First-principles data

When the lanthanum lithium cadmium arsenide LaLiCdAs2 (P3m1, trigonal) (biaxially strained by +1.5% in the (0001) plane, cell otherwise fixed) is calculated with WC (remark: doubtful), the electron effective mass is 0.14 electron masses.

We ran TPSSh on the barium zinc arsenide BaZn2As2 (P-3m1, trigonal) (ε_biax = -2% in the (0001) plane) and found that its computed band gap is 0.84 eV. In experiments on unstrained BaZn2As2 (tetragonal ThCr2Si2-type (beta), I4/mmm), the band gap is 0.23 eV (ceramic, four-probe dc conductivity).